Computed values

CdMgZnSSe2 in Cc by PBEsol => formation energy -0.9 eV atom⁻¹
L10 MgIn by HSE06 => density of states within about 0.2 eV of the Fermi energy 0.329 states/eV per atom
Si2GeC in Cm by LAK => density of states within about 0.2 eV of the Fermi energy 0.279 states/eV per atom, average v_F 8.872 10⁵ m/s
SrZn2Bi2 in C2/m by SevenNet-l3i5 (machine-learned potential) => volume 30 Å^3/atom
caesium cyanide in Pmmn, no. 59 by PBEsol => maximum zone-centre vibrational frequency of the computational cell 2087 1/cm
In2Pd3 in P-3m1, no. 164 by PBEsol (remark: without LO-TO splitting) => highest-frequency Γ mode without LO–TO splitting 195 1/cm
Mg2SrSb2 in I4/mmm, no. 139 by PET-OMAD-S (machine-learned potential) => volume 28 Å^3/atom; vs expt.: Mg2SrSb2 (P-3m1): volume 29.96 Å³/atom (diffraction)
SnAgLa in F-43m, no. 216 by PET-OMAD-S (machine-learned potential) (remark: without LO-TO splitting) => highest-frequency Γ mode without LO–TO splitting 134 1/cm
MgPbSn4Se3S3 in P2/m by r²SCAN => bulk elastic modulus 47 GPa
TiCa6S8 in Fm-3m, no. 225 by PET-OMat-S (machine-learned potential) => lowest q = 0 optical phonon frequency ν_opt (minus sign if imaginary) 102.7 1/cm
disodium trisulfide in Fdd2, no. 43 by PBEsol => formation energy -0.7 eV atom⁻¹; vs expt.: Na2S3 (phase not stated): formation enthalpy -103.4 kcal/mol (298 K)
AuAgTi in I4mm, no. 107 by BEEF-vdW => lowest q = 0 optical phonon frequency ν_opt (minus sign if imaginary) 125.0 1/cm